Simulation summary

Formula & Symmetry & Case & Method & Remark & Atomic volume [Å^3/atom] & experimental value \\
\hline
orthorhombic Hf$_2$PbCaO$_6$ & Amm2 & - & r2SCAN meta-GGA & - & 13.5 & - \\
AgNiAsCl & R3m & - & DFT (PBEsol) & - & 17.3 & - \\
Ni3In2S2 & R-3m & - & DFT (PBEsol) & - & 15.6 & - \\
cubic BiCuRhLi & F-43m & - & DFT (PBEsol) & - & 15.8 & - \\
cubic GaFe$_3$N & Pm-3m & - & PET-OMat-S (machine-learned potential) & - & 10.3 & - \\
trigonal MoW$_3$S$_6$Se$_2$ & P3m1 & uniaxial [11-20] strain of -1.5% & PBE+D3(BJ) & - & 17.7 & - \\
rhombohedral Ru$_2$BiAsO$_6$ & R3 & +0.5% equibiaxial strain in (0001) & MACE-MPA-0 (machine-learned potential) & doubtful: it relaxed to a cell whose proportions differ from the given one's by over 8% & 12.8 & - \\
trigonal B$_3$PSb$_2$ & P3m1 & - & DFT (PBEsol) & - & 15.8 & - \\
monoclinic ordered Sn$_{0.5}$Si$_{0.5}$O$_2$ & C2 & at 3 GPa & DFT-LDA & - & 14.9 & - \\
tetragonal ordered Zr$_{0.5}$Hf$_{0.5}$O$_2$ & P-4m2 & +1% equibiaxial strain in (001) & DFT (PBEsol) & - & 11.1 & - \\
monoclinic Sb$_2$AsPF & C2/m & +2% equibiaxial strain in (001) & DFT-LDA & - & 21.6 & - \\
hexagonal WP & P-6m2 & - & PET-OMat-S (machine-learned potential) & - & 14.6 & WP (Pnma): volume = 14.39 Å³/atom (diffraction) \\